Simulation summary

Calculations on Ti2N2O [Cmc21] (+1% uniaxial strain along [100]) with GGA-PBEsol yield a cell volume per atom of 16 Å^3/atom. With PET-OMat-S (machine-learned potential), we obtain for Nb3W2Mo2 [Fmm2] a formation enthalpy of 0.0 eV/atom. Calculations on ScAlP2 [P4/mmm] with r²SCAN yield a formation enthalpy of -0.9 eV/atom. Calculations on HfSi2O6 [C222] (at 3 GPa) with GGA-PBEsol yield a length of lattice vector a of 5.140 Å, a unit-cell parameter b of 9.701 Å, a unit cell dimension c of 5.943 Å, a D_calc of 3.705 g/cm³, an average nearest-neighbor distance ⟨d_NN⟩ of 1.646 Å and an average nearest-neighbor distance at the 4-coordinate Hf site of 1.921 Å. Calculations on a sheet of SnCdSe2 (+1.5% uniaxial strain along a shortest lattice vector) with r²SCAN+D3(BJ) yield a calculated direct band gap of 1.971 eV. Calculations on ZrLi [Pm-3m] with GGA-PBEsol yield a bulk modulus B of 61 GPa. With GGA-PBEsol, we obtain for ordered Sn0.25Ge0.5Si0.25O2 [Pm] (-1.5% uniaxial strain along [010]) a harmonic mean of the directional hole effective masses of 1.353 mₑ, an energy relative to the unstrained structure of 2.793 meV atom⁻¹ and a uniaxial stress σ (positive in tension) of -6.024 GPa. With r²SCAN+D3(BJ), we obtain for B2NP [Cmm2] (at 1 GPa) a d_max from B to its first coordination shell of 1.548 Å and a ΔV/V_0 of -3.397 %. With GGA-PBEsol, we obtain for ordered HgSe0.25Te0.75 [I-42m] a formation enthalpy of -0.2 eV/atom. With GGA-PBE, we obtain for a sheet of Bi2SeTe2 a calculated band-gap energy of 0.9 eV. Calculations on ordered Ge0.5Si0.5O2 [Cmmm] (+0.8% uniaxial strain along [100]) with revPBE+D3(BJ) yield an average electron effective mass of 0.35 mₑ. Calculations on CrFe3O6 [R3] with GGA-PBE yield a harmonic mean of the directional hole effective masses of 2.254 mₑ and a highest spin moment of any atom of 3.660 μ_B. Calculations on CoIr2NiSi4 [Pm] (-1.5% biaxial strain in the (001) plane) with GGA-PBE yield a cell volume per atom of 13 Å^3/atom. With GGA-PBEsol, we obtain for Ti2MoCN2 [Imm2] (on the lattice of Ti2HfCN2) a near-Fermi-level density of states (DOS, window half-width ≈ 0.2 eV) of 0.440 states/eV per atom. Calculations on YAlN2 [R-3m] with GGA-PBEsol yield a harmonic mean of the directional hole effective masses of 0.444 mₑ. Calculations on Ba2YTaO6 [P4/mmm] (+1% uniaxial strain along [110]) with GGA-PBEsol yield a calculated direct band gap of 2.404 eV. As measured, unstrained Ba2YTaO6 (Fm-3m) has a band gap of 4.6 eV (powder, diffuse reflectance). With PW91, we obtain for TaMoN2 [P-6] a formation enthalpy of -0.9 eV/atom. With rev-vdW-DF2, we obtain for Mn2SbP2 [P63/mmc] a net spin moment of 0.8 μB per atom. With HSE06@PBE, we obtain for a freestanding sheet of ordered In0.75Ga0.25Te (+1.5% biaxial strain in its plane) a conduction band minimum below the vacuum level of 4.1 eV. With HSE06@PBE, we obtain for AsF5 [I4/m] (at 2 GPa) a calculated band-gap energy of 6.0 eV. Calculations on NbOI2 [C2] with DFT-LDA (remark: doubtful) yield a cell volume per atom of 26 Å^3/atom. With DFT-LDA, we obtain for WS2 [R-3m] a near-Fermi-level density of states (DOS, window half-width ≈ 0.2 eV) of 0.345 states/eV per atom and a Fermi-surface average of v_F of 4.521 10⁵ m/s. With PET-MAD-S 1.6 (machine-learned potential), we obtain for ordered Cd0.5Zn0.5Se [P3m1] a cell volume per atom of 26 Å^3/atom. With PET-OMat-S (machine-learned potential), we obtain for MnFePtNi9 [Amm2] a cell volume per atom of 11 Å^3/atom. Calculations on CaGe2 [I4/mmm] with GGA-PBE yield a formation enthalpy of -0.3 eV/atom. Calculations on Ba4GaTaO8 [C2/m] (+3.6% uniaxial strain along [100]) with GGA-PBE yield a d_max from Ba to its first coordination shell of 3.008 Å and an average transverse strain of -0.991 %. With GGA-PBEsol, we obtain for K2HfCl6 [Fm-3m] (remark: without LO-TO splitting) a highest Γ-point phonon frequency of 344 cm⁻¹. Calculations on CdInAlO4 [R3m] (at 10 GPa) with GGA-PBE yield a cell volume per atom of 12 Å^3/atom. With GGA-PBEsol, we obtain for YSc2InN4 [P2/m] an average electron effective mass of 0.27 mₑ. Calculations on B3P2As [Imm2] with GGA-PBEsol (remark: without LO-TO splitting) yield a highest Γ-point phonon frequency of 801 cm⁻¹. With RPBE, we obtain for TlInI2 [P4/mmm] a cell volume per atom of 43 Å^3/atom. With Tersoff (force field), we obtain for ordered Si0.5Ge0.5 [Ama2] (+4.5% shear strain between [001] and [010]) a lowest q = 0 optical phonon frequency ν_opt (minus sign if imaginary) of 119.2 cm⁻¹.